Crystal  Symmetry  Functional  E_g (HSE06) [eV]  experiment
AgCuMnO4  P2/m  HSE06  0.00  -
gamma-germanium(IV) nitride  Fd-3m  HSE06  3.44  -
CoFeAlO4  Imma  HSE06  1.67  -
niobium tetrafluoride  I4/mmm  HSE06  2.57  -
copper bismuthate  C2/c  HSE06  2.86  Bi2CuO4 (JCPDS 84-1969 phase, P4/ncc): band gap = 1.72 eV (powder, UV-vis diffuse reflectance)
CrVMoO6  P42nm  HSE06  0.62  -
NiTiN2  I41/amd  HSE06  1.78  -
Li3IrO4  P-1  HSE06  1.71  -
KNb(CN)3  P-6m2  HSE06  0.00  -
CuCoF6  C2/m  HSE06  3.27  -
double perovskite lanthanum nickel manganite  P21/c  HSE06  2.69  band gap = 1.42 eV (monoclinic B-site ordered double perovskite, ceramic, UV-visible absorption)
CuVF6  P-1  HSE06  3.43  -
Cr2OsO6  P42/mnm  HSE06  0.71  -
TlAsTe2  R-3m  HSE06  0.43  TlAsTe2 (amorphous): optical gap = 0.62 eV (300 K)
wurtzite manganese monoxide  -  HSE06  1.96  MnO (Fm-3m): band gap = 3.6 eV (298 K)
Mg4NiS5  P-3m1  HSE06  2.79  -